Simulation summary

When the (11-20) La2O2Se surface (P-3m1) (thickness t = 6.1 Å) is calculated with PBE+D3(BJ), the conduction band minimum below the vacuum level is 1.89 eV.

When the (11-20) Al2PAs surface (R3m) (thickness t = 17.7 Å) is calculated with revTPSS, the VBM depth below vacuum is 5.54 eV.

We ran PET-MAD-S 1.6 (machine-learned potential) on the (010) W2MoGe3Si3 surface (Cm) (thickness t = 9.3 Å) and found that its surface formation energy is 1.80 J m⁻².

When the (001) surface of PdSi (P4/nmm) (15.1 Å film) is calculated with PBE, the computed energy gap is 0.00 eV. As measured, bulk PdSi (B31, Pnma) has a band gap of 0 eV (a metal, no gap).

When the (100) TiCd surface (P4/nmm) (thickness t = 7.2 Å) is calculated with PBEsol, the DOS within ~0.2 eV of E_F is 1.329 states/eV per atom.

We ran WC on the (10-10) 1T-PtTe2 surface (thickness t = 7.0 Å) (remark: doubtful: it includes the strain energy of another functional's geometry) and found that its surface formation energy is 0.55 J m⁻².

We ran SevenNet-0 (machine-learned potential) on Si substituting for Sb (next to 4 Bi, 2 Sb and 6 Yb) in YbBiSb (Amm2) (1 in 12) and found that its substitution energy E_sub is 1.03 eV.

We ran PET-OMAD-S (machine-learned potential) on the point defect V_Se[0] (site 3 of 6) in Sn2Ge2SSe3 (Pm) (32-atom host supercell, chemical potentials taken from the elemental phases) (remark: doubtful: it includes the strain energy of another functional's geometry) and found that its ΔE_f is 2.38 eV.

We ran r2SCAN+rVV10 on the point defect V_W[0] in WMoS2Se2 (P-6m2) (calculated in a cell of 24 atoms) (remark: doubtful: the moment doesn't fit the electron count, so bands are partly filled on this k-mesh) and found that its net μ_spin per cell is 1.198 μ_B and its maximum spin magnetic moment on a single atom is 0.125 μ_B.

We ran LDA on the (110) surface of Co2NiSi6 (Immm) (12.2 Å film) and found that its DOS within ~0.2 eV of E_F is 0.307 states/eV per atom.

When the (100) Pb2Be2MgS5 surface (C2/m) (thickness t = 19.3 Å) is calculated with PBE, the VBM depth below vacuum is 5.34 eV.

We ran r2SCAN+rVV10 on Hg substituting for In in CdIn2SnO6 (P-3m1) (12.5% Hg) (remark: doubtful: the run may have ended in a false, metastable or unconverged electronic or spin state) and found that its net μ_spin per cell is 0.000 μ_B and its maximum spin magnetic moment on a single atom is 0.000 μ_B.

We ran PBE on WIrO4 (Cmmm) (remark: without LO-TO splitting) and found that its highest optical phonon frequency at Γ is 717 1/cm.

We ran LAK on a free-standing 2D crystal of Al3BN4 and found that its VBM depth below vacuum is 5.55 eV.

We ran HSE06@PBE on the (001) monoclinic HfO2 surface (thickness t = 7.9 Å) and found that its computed energy gap is 6.12 eV. Experiment gives bulk HfO2 (monoclinic, P21/c) a band gap of 5.7 eV.

We ran PBEsol on Pb (Fm-3m) and found that its volume per atom is 30.1 Å³/atom. When it is measured, the volume is 30.32 Å³/atom (diffraction).

We ran LDA on the (001) alpha-PbO2-type SnO2 surface (thickness t = 7.9 Å) and found that its VBM depth below vacuum is 7.64 eV. In the lab, SnO2 (P42/mnm) shows an ionisation energy of 7.9 eV (valence band maximum relative to vacuum).

When a (100)-oriented surface of rutile (TiO2) (thickness t = 9.2 Å) is calculated with PBE+U (remark: doubtful: it includes the strain energy of another functional's geometry), the surface formation energy is 1.01 J m⁻². Measurements on TiO2 (rutile, P42/mnm) find a mean surface energy of 2.2 J/m² (anhydrous surface).

We ran PBE on the point defect V_Cu[0] in TiNiCu (I4mm) (27-atom host supercell, chemical potentials taken from the elemental phases) and found that its ΔE_f is 1.31 eV.

We ran r2SCAN on ilmenite NaSbO3 and found that its computed direct band gap is 3.343 eV. Experiment gives NaSbO3 (R-3) a band gap of 3.6 eV (ilmenite).

We ran PBE on the point defect Pb_Mn in MnTaSe2Te2 (P-6m2) (substitution level 1/4) (remark: not the ground state; doubtful: it includes the strain energy of another functional's geometry) and found that its substitution energy E_sub is 1.88 eV.

When the (110) Fe2RhCo surface (P4/mmm) (thickness t = 4.1 Å) is calculated with PBEsol, the DOS within ~0.2 eV of E_F is 0.719 states/eV per atom, the spin polarisation of the electronic states near the Fermi level is -52.68 % and the maximum spin magnetic moment on a single atom is 2.968 μ_B.

When the (11-20) TiNbC2 surface (R-3m) (thickness t = 9.3 Å) is calculated with PBE, the work function φ is 3.85 eV.

We ran LDA on a free-standing 2D crystal of WMoO6 (Pm) (1-layer) (remark: doubtful) and found that its conduction band minimum below the vacuum level is 7.22 eV.